First-principles data

Compound, Symmetry, Method, Remark, K0 [GPa], observed
trigonal MoTaSnSe6, "P3m1, trigonal", rVV10, -, 41, -
cubic Ba3GeO, "Pm-3m, cubic", DFT-PBEsol, -, 42, -
monoclinic W2TiC2Si, "Cm, monoclinic", SevenNet-l3i5 (machine-learned potential), doubtful: it relaxed to a cell whose proportions differ from the given one's by over 8%, 227, -
cubic MgNbZn2, "Fm-3m, cubic", MACE-MPA-0 (machine-learned potential), -, 74, -
B20 PdAl, -, DFT-PBEsol, -, 167, -
tetragonal SrCa2Ga, "P4mm, tetragonal", PET-OMAD-S (machine-learned potential), -, 21, -
orthorhombic IrPt3, "Pmmm, orthorhombic", DFT-PBEsol, -, 313, -
orthorhombic Zr2ZnIn, "Pmmm, orthorhombic", DFT-PBEsol, -, 107, -
monoclinic InAl2P2Sb, "Cm, monoclinic", PET-OMat-S (machine-learned potential), -, 58, -
orthorhombic Ba2Pd3, "Immm, orthorhombic", MACE-MPA-0 (machine-learned potential), -, 48, -
cubic PtPdSi, "F-43m, cubic", PET-OMAD-S (machine-learned potential), -, 197, -
tetragonal MgWRh2, "P4/mmm, tetragonal", DFT-PBEsol, -, 179, -
orthorhombic Ga2SeTe2, "Imm2, orthorhombic", DFT (LDA), -, 32, "Ga2SeTe2 (defect zincblende, aperiodic 2D vacancy structures, F-43m): bulk modulus = 38 GPa (powder, 300 K, high-pressure X-ray diffraction in diamond anvil cell)"
monoclinic ordered Hg0.25Zn0.75S0.25Se0.75, "Cm, monoclinic", DFT-PBEsol, -, 64, -
cubic Ra2ZnWO6, "Fm-3m, cubic", HISS, -, 142, -
trigonal CuIr2, "P-3m1, trigonal", DFT-HSE06, -, 283, -